We ran LDA on Ga5 Lu3 Ni1 (space group #189) and found that its calculated band gap is 0.0 eV.

When Hf3TiN4 (space group Cmmm) (+2% biaxial strain in the (100) plane) is calculated with TPSS, the calculated band gap is 0.0 eV.

When Br3 I1 Mg2 (space group #156) is calculated with PBE+D3(BJ), the calculated band gap is 3.0 eV.

We ran AM05 on rock-salt yttrium monoantimonide (fixed YBi cell) and found that its calculated band gap is 0.0 eV.

When cubic GeTe (space group Fm-3m) is calculated with PBE0 (remark: doubtful: the step to a band edge, which was taken from another method's bands, may not hold here), the calculated band gap is 0.8 eV. In the lab, GeTe (distorted rock salt, R3m) shows a band gap of 0.6 eV.

We ran GW (G₀W₀@PBE) on LiAlSe2 (space group R3m) and found that its calculated band gap is 2.3 eV. Measurements on LiAlSe2 (Pna21) find a band gap of 3.6 eV (powder, optical band gap).

When β-disodium disulfide (under an applied pressure of 2 GPa) is calculated with GW (G₀W₀@PBE), the calculated band gap is 2.9 eV.

We ran GGA-PBE on Al1 Ga3 Sb4 (space group #156) (sheared by +1.5% between the [1-100] and [11-20] axes) and found that its calculated band gap is 0.0 eV.